DFT results

Experimentally, MoP (P-6m2) at ambient pressure has a volume of 14.35 Å³/atom (diffraction). Calculations on WC-type MoP (at a pressure of 5 GPa) with rSCAN yield an average volume per atom of 14.1 Å³ per atom.
In experiments on TiMgO3 (R-3), the volume is 10.25 Å³/atom (diffraction). With rigid-ion Morse (force field), we obtain for rhombohedral TiMgO3 in R-3c an average volume per atom of 10.3 Å³ per atom.
With DFT (LDA), we obtain for orthorhombic Cs2Ge2Br3I3 in Pmmm (at a pressure of 0.5 GPa) an average volume per atom of 34.2 Å³ per atom.
In the lab, MgLu (Pm-3m) shows a volume of 25.33 Å³/atom (diffraction). With PBE+D3(BJ), we obtain for CsCl-type MgLu an average volume per atom of 24.6 Å³ per atom.
Measurements on PtAs2 (Pa-3) find a volume of 17.70 Å³/atom (diffraction). With DFT-PBEsol, we obtain for pyrite-type PtAs2 an average volume per atom of 17.8 Å³ per atom.
Calculations on trigonal Nb2MoN3 in P-3m1 with SevenNet-l3i5 (machine-learned potential) (remark: doubtful: it relaxed to a cell whose proportions differ from the given one's by over 8%) yield an average volume per atom of 10.7 Å³ per atom.
With DFT-PBE, we obtain for monoclinic ScBN2 in Cm an average volume per atom of 9.8 Å³ per atom.
With DFT-PBEsol, we obtain for tetragonal Pt6FeMn in P4/mmm (biaxial ε_∥ = +0.5%, (100) plane) an average volume per atom of 14.5 Å³ per atom.
Calculations on K4BiPCl12 in R-3m with DFT-PBEsol yield an average volume per atom of 27.9 Å³ per atom.
Calculations on EuHfO2S in P4/mmm with MACE-MPA-0 (machine-learned potential) yield an average volume per atom of 17.3 Å³ per atom.
Calculations on Lu2YN3 in Immm with DFT-PBEsol yield an average volume per atom of 13.4 Å³ per atom.
With PBE+U, we obtain for triclinic VTiMn2O6 in P-1 an average volume per atom of 10.5 Å³ per atom.
When Al2ZnO4 (Fd-3m) is measured, the volume is 9.44 Å³/atom (diffraction). With PET-OMAD-S+D3(BJ) (machine-learned potential), we obtain for Al2ZnO4 spinel an average volume per atom of 9.3 Å³ per atom.
With vdW-DF-cx, we obtain for monoclinic SnCdO2 in P21/m an average volume per atom of 17.1 Å³ per atom.
With GFN1-xTB (tight binding), we obtain for rhombohedral In4PAs3 in R3m (ε_[11-20] = +2.4%, uniaxial) an average volume per atom of 27.8 Å³ per atom.
Calculations on rhombohedral NiMgO2 in R-3m (biaxial ε_∥ = +1.2%, (0001) plane) with DFT-PBEsol yield an average volume per atom of 9.2 Å³ per atom.
As measured, WN (P-6m2) has a volume of 10.23 Å³/atom (diffraction). Calculations on hexagonal WN in P63/mmc with DFT-PBEsol yield an average volume per atom of 10.0 Å³ per atom.
Experimentally, unstrained MgSiO3 (Pbca) has a volume of 10.40 Å³/atom (diffraction). With rigid-ion Morse (force field), we obtain for monoclinic MgSiO3 in C2/m (biaxial ε_∥ = -1.5%, (100) plane) an average volume per atom of 10.1 Å³ per atom.
As measured, SnSb (Fm-3m) has a volume of 28.79 Å³/atom (diffraction). With r2SCAN+rVV10, we obtain for rock-salt SnSb an average volume per atom of 28.6 Å³ per atom.
Calculations on orthorhombic Zn2Au20EuBa5 in Pmm2 with PBE+U yield an average volume per atom of 23.9 Å³ per atom.
Calculations on tetragonal YSnSbS4 in I-4m2 with PET-OMAD-S (machine-learned potential) yield an average volume per atom of 24.0 Å³ per atom.
With PET-MAD-S 1.6 (machine-learned potential), we obtain for monoclinic AlGaYN3 in P21 an average volume per atom of 12.8 Å³ per atom.
With DFT-PBE, we obtain for Pb2CuCdO4 in P4/mmm (at 6 GPa) an average volume per atom of 15.9 Å³ per atom.
With PBE+U, we obtain for monoclinic NiRbSO4 in P21 an average volume per atom of 16.9 Å³ per atom.